orthorhombic iridium diselenide (Pnma, #62), In_Ir (site 2 of 2), site fraction 1/16
functional: r²SCAN
lattice constant a: 21.25 Å
lattice constant b: 3.775 Å
lattice constant c: 6.045 Å
mean distance from the doped site to its 6 nearest neighbours: 2.668 Å
change in volume per atom: 1.929 %

trigonal cobalt antimonate (P-31m, #162)
functional: DFT-LDA
remark: not the ground state
largest spin moment on one atom: 2.543 μB
measured: CoSb2O6 (P42/mnm): ordered moment 3.3 μB (for Co, give or take 0.2, extrapolated to 0 K, by neutron diffraction)

(010) orthorhombic MgCd2STe2 surface (Imm2, #44), t_film = 6.6 Å
functional: r²SCAN
electron affinity: 3.63 eV

trigonal CaMg2AsBi (P3m1, #156), Ge_Bi, site fraction 1/9
functional: HSE
calculated widest gap near the Fermi level: 1.096 eV
calculated gap between filled and empty levels: 0.000 eV

Ge3Si2 (I-4m2), neutral Ge-on-Si antisite (site 1 of 2), 30-atom cell
functional: r²SCAN
mean outward shift of the defect site's first shell of neighbours: 0.039 Å
largest shift of a host atom: 0.039 Å

monoclinic Ti8ZnSb2 (C2/m, #12)
functional: HSE
remark: doubtful: it includes the strain energy of another functional's geometry
formation energy: -0.26 eV per atom

(100) tetragonal HfCuSi2 surface (P4/nmm, #129), t_film = 7.3 Å
functional: r²SCAN
work function: 4.44 eV

Mg2Hg2Pb3GeAs8 (C2)
functional: PET-OMat-S (machine-learned potential)
formation energy: -0.02 eV per atom

monoclinic MoWCoNi2Si4 (Cm, #8)
functional: GGA-PBEsol
formation energy: -0.16 eV per atom

titanite-type CaAlTaO5, Ge_Al, site fraction 1/4
functional: GGA-PBEsol
remark: doubtful: the cells may be in different spin or electronic states, so their differences needn't come from the stated change
net spin moment of the cell: 0.461 μB
largest spin moment on one atom: 0.086 μB

(10-10) hexagonal Y3AgAl3Ge2 surface (P-62m, #189), t_film = 12.1 Å
functional: HSE
remark: doubtful
density of states within about 0.2 eV of the Fermi level: 0.397 states/eV per atom

(010) orthorhombic Pd3As2 surface (Ibam, #72), t_film = 20.5 Å
functional: r²SCAN
calculated band gap: 0.00 eV

rhombohedral ordered In0.125Ga0.375Al0.5P (R3m, #160), Zn_Al (site 2 of 4), site fraction 1/12
functional: r²SCAN
calculated widest gap near the Fermi level: 1.497 eV
calculated gap between filled and empty levels: 0.000 eV

trigonal NbVI6 (P-31m, #162), neutral H_i, 24-atom cell, chemical potentials of the pure elements
functional: DFT-LDA
formation energy: 1.53 eV

rhombohedral NaAcPo2 (R-3m, #166)
functional: GGA-PBEsol
static dielectric constant: 16.4

ilmenite-type zinc metastannate, Cd_Sn, site fraction 1/8
functional: r²SCAN
substitution energy: 5.05 eV

orthorhombic ordered CdS0.25Te0.75 (Pmm2, #25), Sb_Cd (next to 4 Te), site fraction 1/16
functional: GGA-PBEsol
remark: doubtful
net spin moment of the cell: 0.250 μB
largest spin moment on one atom: 0.082 μB

tetragonal MoGeO4 (I4_1md, #109)
functional: GGA-PBEsol
density of states within about 0.4 eV of the Fermi level: 0.335 states/eV per atom
spin polarisation near the Fermi level: 7.55 %
shear modulus (Hill average): 110.6 GPa
Young's modulus (Hill average): 285.3 GPa
elastic constant C11: 436.9 GPa
elastic constant C12: 37.55 GPa

(110) orthorhombic Y3Cu2 surface (Cmmm, #65), t_film = 4.2 Å
functional: HSE
calculated band gap: 0.00 eV

(11-20) rhombohedral Sc4Ru2PdGa surface (R-3m, #166), t_film = 11.4 Å
functional: r²SCAN
calculated band gap: 0.00 eV

hexagonal Mg2FeGa3 (P6_3/mmc, #194), neutral Mg_Fe, cell size N_atoms = 36
functional: HSE
density of states within about 0.4 eV of the Fermi level: 0.240 states/eV per atom
spin polarisation near the Fermi level: -7.00 %
net spin moment of the cell: 11.06 μB
largest spin moment on one atom: 2.766 μB

(001) tetragonal rubidium surface (I4/mmm, #139), t_film = 10.7 Å
functional: HISS
remark: doubtful
density of states within about 0.2 eV of the Fermi level: 1.088 states/eV per atom

(10-10) hexagonal La3RuIn surface (P6_3/mmc, #194), t_film = 13.0 Å
functional: BLYP
density of states within about 0.2 eV of the Fermi level: 0.874 states/eV per atom

(100) tetragonal Sc2HfP2 surface (P4/mbm, #127), t_film = 13.8 Å
functional: optB88-vdW
density of states within about 0.2 eV of the Fermi level: 0.934 states/eV per atom

(110) monoclinic SrBiBS4 surface (C2/m, #12), t_film = 11.2 Å
functional: TASK
ionization potential: 5.56 eV

(001) monoclinic TaW2 surface (C2/m, #12), t_film = 6.1 Å
functional: GGA-PBEsol
work function: 3.98 eV

Pd5CuSn2 (Pbam), neutral Sn-on-Pd antisite (site 2 of 3), 32-atom cell
functional: DFT-LDA
density of states within about 0.4 eV of the Fermi level: 0.421 states/eV per atom

hexagonal Ti5Ru (P6_3/mmc, #194)
functional: PET-OMat-S (machine-learned potential)
formation energy: -0.18 eV per atom

orthorhombic germanium disulfide (Fdd2, #43), Sn_S (site 1 of 3), site fraction 1/24
functional: HSE
calculated widest gap near the Fermi level: 2.716 eV
calculated gap between filled and empty levels: 2.716 eV
measured: undoped GeS2 (phase not stated): band gap 3.4 eV

TaNi2Al (Fm-3m), (110) surface, 10.5 Å film
functional: GGA-PBEsol
work function: 4.51 eV

tetragonal YbAu2 (I4/mmm, #139)
functional: DFT-LDA
density of states within about 0.2 eV of the Fermi level: 0.329 states/eV per atom
mean Fermi velocity: 7.156 10⁵ m/s

trigonal BaAlSnH (P3m1, #156), neutral V_Sn, cell size N_atoms = 36
functional: DFT-LDA
remark: doubtful
net spin moment of the cell: 0.496 μB
largest spin moment on one atom: 0.018 μB